Computed values

rVV10 run on ordered TiS₁.₅Te₀.₅ (P3m1), under 4 GPa pressure finished: density of states within about 0.2 eV of the Fermi level = 0.384 states/eV per atom
rigid-ion Morse (force field) run on MgCa₂O₃ (P3̄m1) finished: volume = 12.2 Å³/atom
DFT-PBEsol run on Pd₇V₅ (C2/m) finished: density of states within about 0.4 eV of the Fermi level = 0.990 states/eV per atom
BEEF-vdW run on Pt₇Mn₃ (C2/m), magnetic ordering: ferromagnetic finished: density of states within about 0.4 eV of the Fermi level = 0.813 states/eV per atom, spin polarisation near the Fermi level = 25.36 %, largest spin moment on one atom = 3.861 μB
TASK run on ZrSSe (P6₃mc) finished: hole mass (harmonic mean over directions) = 0.415 m_e
DFT-PBEsol run on Ga₃ZnIr₄ (R3̄m) finished: density of states within about 0.2 eV of the Fermi level = 0.164 states/eV per atom
DFT-PBEsol run on Al₅NiCoTi₄ (Pm), (010) in-plane biaxial strain of -2% finished: density of states within about 0.4 eV of the Fermi level = 0.597 states/eV per atom, mean in-plane stress, positive in tension = -5.165 GPa
PBEsol+D3(BJ) run on AuCsBr₂ (P4/nmm) finished: hole mass (harmonic mean over directions) = 1.093 m_e, elastic constant C11 = 32.53 GPa, elastic constant C12 = 27.81 GPa, elastic constant C13 = 14.78 GPa, elastic constant C33 = 55.20 GPa
SOGGA run on Sc6AsN5 (P31m), -0.5% biaxial strain in the (0001) plane finished: volume = 15.4 Å³/atom
PET-OMat-S (machine-learned potential) run on molybdenum monophosphide (P6₃/mmc), (0001) in-plane biaxial strain of -2% finished: volume = 14.2 Å³/atom [observed: unstrained MoP (P-6m2): volume = 14.35 Å³/atom (diffraction)]
PBEsol+DMFT run on PdO₂F₂ (P1̄) finished: largest lasting moment of a d shell in the paramagnet = 0.000 μB, largest instantaneous moment of a d shell = 1.157 μB
DFT-HSE06 run on MnCd₃S₃Se (P4/mmm) (remark: not the ground state; doubtful) finished: calculated band gap = 0.30 eV